* Al4Hf3C6 in R-3m, #166: DFT-PBE density of states within about 0.4 eV of the Fermi energy 0.140 states/eV per atom
* stishovite (SiO2) in P4_2/mnm, #136, neutral Si vacancy, supercell size: 24 atoms: DFT-r2SCAN (remark: doubtful: the moment doesn't fit the electron count, so bands are partly filled on this k-mesh) total spin magnetic moment of the cell 3.877 Bohr magnetons, maximum site-projected spin moment 0.518 Bohr magnetons
* In2GaAlSb4 in P1, #1, neutral Al vacancy, supercell size: 32 atoms: DFT-PBE calculated E_LUMO − E_HOMO 0.000 eV
* Ag2ZnSiSe4 in I-4, (100) surface, 15.0 Å film: optB88-vdW CBM depth below vacuum 4.77 eV
* SrCl2 in Pnnm, #58, (100)-oriented surface, 16.5 Å slab: DFT-r2SCAN E_vac − E_VBM 7.80 eV
* HfSnS2Se2 in Pm, #6, neutral native Hf interstitial, vs. pure elements, 24 atoms/cell: r2SCAN+rVV10 (remark: doubtful: it includes the strain energy of another functional's geometry) E_f -2.94 eV
* Cs2RbI3 in I4/mmm, (110) surface, 3.8 Å film: DFT-PBEsol E_vac − E_VBM 5.41 eV
* CaMgF4 in P4/mmm: DFT-PBEsol frequency of the highest optical mode at Γ in the computed cell 443.9 cm⁻¹
* Ge2SeTe in P21/m: rev-vdW-DF2 formation energy from the elements -0.15 eV atom⁻¹
* WPtPd in Imm2, #44, (100)-oriented surface, 6.9 Å slab: DFT-PBE (remark: doubtful: it includes the strain energy of another functional's geometry) specific surface energy 2.44 J/m2
* Ni3Ag3Al2 in Pmm2: PW91 density of states within about 0.4 eV of the Fermi energy 0.587 states/eV per atom
* hexagonal close-packed Ni: DFT-PBE density of states within about 0.2 eV of the Fermi energy 2.068 states/eV per atom, average Fermi velocity 2.070 10⁵ m/s, spin polarisation in the vicinity of the Fermi level -83.64 %, maximum site-projected spin moment 0.624 Bohr magnetons [expt.: Ni (fcc, Fm-3m): ordered moment 0.6 μB (for Ni, 0 K, neutron diffraction)]
* AlBN2 in P3m1, #156, (11-20)-oriented surface, 8.6 Å slab: DFT-PBEsol CBM depth below vacuum 2.47 eV
* Ga6P2AsSb3 in P3m1, #156, neutral Ga vacancy (site 6 of 6), vs. pure elements, 36 atoms/cell: DFT-PBEsol E_f 2.11 eV
* hexagonal NiSb, (11-20)-oriented surface, 7.8 Å slab: DFT-PBEsol electron work function 4.75 eV
* ZrSn3Se8 in P-3m1, #164: optB88-vdW (remark: without LO-TO splitting) highest-frequency Γ mode without LO–TO splitting 230 cm⁻¹
* Ca2Pd3Ge in R-3m, #166, neutral Ca-on-Ge antisite, vs. pure elements, 24 atoms/cell: optB86b-vdW (remark: doubtful: it includes the strain energy of another functional's geometry) E_f 2.21 eV
* Cu2PdSn in P2_1/m, #11, (010)-oriented surface, 6.6 Å slab: DFT-r2SCAN density of states within about 0.2 eV of the Fermi energy 0.461 states/eV per atom
* BiSbSeTe2, two-dimensional structure: DFT-r2SCAN electron effective mass m* 0.11 mₑ
* C40 VSi2 in P6222: DFT-PBEsol cell volume per atom 12.4 Å³/atom [expt.: volume 12.82 Å³/atom (diffraction)]
* SrMg in Pm-3m, #221, (110)-oriented surface, 17.8 Å slab: DFT-PBE average nearest-neighbor distance ⟨d_NN⟩ 3.543 Å, slab thickness d between the centres of the outermost atoms 14.94 Å, minimum nearest-neighbour distance 3.474 Å
* zinc-blende MgSe in F-43m, #216, (110)-oriented surface, 8.4 Å slab: HSE06@PBE calculated E_g (direct) 3.757 eV [expt.: bulk MgSe (zinc blende, F-43m): band gap 4.05 eV (300 K)]
* B2 CoAl in Pm-3m: DFT-PBE cell volume per atom 11.7 Å³/atom
* RuIr2NiSi8 in Cmmm: DFT-PBEsol density of states within about 0.4 eV of the Fermi energy 0.352 states/eV per atom